DFT (r2SCAN) run on NbC [P-6m2], +0.8% uniaxial strain along [0001] finished: cell volume per atom = 11.6 Å³/atom; vs expt.: unstrained NbC (Fm-3m): volume 11.16 Å³/atom (diffraction)
PET-OMat-S (machine-learned potential) run on Hf₂Cu₂SnSiAs₂ [P-4m2, no. 115] finished: cell volume per atom = 17.2 Å³/atom
DFT (r2SCAN) run on GeAs₂S₂Te₂ [Imm2, no. 44] finished: cell volume per atom = 25.4 Å³/atom
DFT (PBEsol) run on Cu₆V₂S₄TeSe₃ [Cm, no. 8] finished: cell volume per atom = 20.4 Å³/atom
SevenNet-l3i5 (machine-learned potential) run on Ba₃Al₂In₄ [C2/m, no. 12], under an applied pressure of 1.5 GPa finished: cell volume per atom = 31.5 Å³/atom
PET-OMAD-S (machine-learned potential) run on Ba₃Ge₂Si₂ [Immm, no. 71] finished: cell volume per atom = 28.4 Å³/atom
DFT (PBEsol) run on HfWO4 [P4/nmm], +1% biaxial strain in the (001) plane finished: cell volume per atom = 10.3 Å³/atom
r2SCAN+rVV10 run on NiAs-type BaO [P6₃/mmc, no. 194], under biaxial strain of -2.4% in the (11-20) plane finished: cell volume per atom = 19.7 Å³/atom
SG4 run on Ca3Sc2O6 [I4/mmm] finished: cell volume per atom = 13.6 Å³/atom
DFT (PBEsol) run on Ca₂ZrSnPN₃ [Pm, no. 6] finished: cell volume per atom = 15.6 Å³/atom
SevenNet-0 (machine-learned potential) run on Mg₄CoCu₃ [P4/mmm, no. 123] finished: cell volume per atom = 15.2 Å³/atom
DFT (PBEsol) run on Ag₁₂CuAu [Cmmm, no. 65], +0.5% [100] uniaxial strain finished: cell volume per atom = 16.3 Å³/atom
AM05 run on ZrAgAl [Imma, no. 74] finished: cell volume per atom = 17.9 Å³/atom
DFT (r2SCAN) run on ScNiNS [P4/mmm] finished: cell volume per atom = 12.9 Å³/atom
DFT (r2SCAN) run on Nb₅Mo₃ [P4/mmm, no. 123] finished: cell volume per atom = 17.0 Å³/atom
HSE06+D3(BJ) run on C₅H₁₁NO₂ [P2₁/c, no. 14] finished: cell volume per atom = 8.6 Å³/atom; vs expt.: volume 8.79 Å³/atom (100 K, diffraction)
MACE-MPA-0+D3(BJ) (machine-learned potential) run on SrBi₂O₆ [P-31m, no. 162], +3% [11-20] uniaxial strain finished: cell volume per atom = 16.4 Å³/atom; vs expt.: unstrained SrBi2O6 (P-31m): volume 15.77 Å³/atom (diffraction)
MACE-MPA-0 (machine-learned potential) run on W₂Co₃NiSi₆ [R3m, no. 160] finished: cell volume per atom = 13.7 Å³/atom
MACE-MPA-0 (machine-learned potential) run on Cd₂Hg₃S₂Se₃ [Cm, no. 8], under biaxial strain of -3.6% in the (100) plane finished: cell volume per atom = 28.1 Å³/atom
HSEsol run on RbInBiH [P3m1, no. 156] finished: cell volume per atom = 30.2 Å³/atom
r2SCAN+rVV10 run on SrPdNiAl₅ [Imm2, no. 44] finished: cell volume per atom = 18.0 Å³/atom
DFT (r2SCAN) run on Sr₂Zn₄Ga₃Sn [P-4m2, no. 115], under an applied pressure of 6 GPa finished: cell volume per atom = 19.4 Å³/atom
DFT (r2SCAN) run on Al₂PSb [I-42d, no. 122], -0.8% [100] uniaxial strain finished: cell volume per atom = 24.5 Å³/atom
hybrid DFT (HSE06) run on MgZn2HgSe4 [C2] finished: cell volume per atom = 25.4 Å³/atom
rVV10 run on C₂₀H₁₇ClN₂O₄ [P1, no. 1] finished: cell volume per atom = 9.7 Å³/atom; vs expt.: volume 10.29 Å³/atom (296 K, diffraction)
DFT (PBEsol) run on CrN [I4/mmm, no. 139], -2% [100] uniaxial strain finished: cell volume per atom = 8.4 Å³/atom; vs expt.: unstrained CrN (Fm-3m): volume 8.92 Å³/atom (diffraction)
PET-OMat-S (machine-learned potential) run on PbCd₄Se₂Te₃ [I-4m2, no. 119] finished: cell volume per atom = 35.8 Å³/atom
r2SCAN+D3(BJ) run on VSe₅ [Cmcm, no. 63], NSP calculation finished: cell volume per atom = 23.2 Å³/atom
PET-OMat-S (machine-learned potential) run on TiNbC [P3m1, no. 156], ordered P3m1 structure with 25% unlike-atom pairs finished: cell volume per atom = 13.8 Å³/atom
DFT (r2SCAN) run on CsRb₃Pt₂Sb₄ [Amm2, no. 38] finished: cell volume per atom = 37.1 Å³/atom
DFT (PBEsol) run on YNi₂O₆ [P-31m, no. 162] finished: cell volume per atom = 10.8 Å³/atom
hybrid DFT (HSE06) run on CsNa₂NbO₄ [I-42m, no. 121] finished: cell volume per atom = 18.2 Å³/atom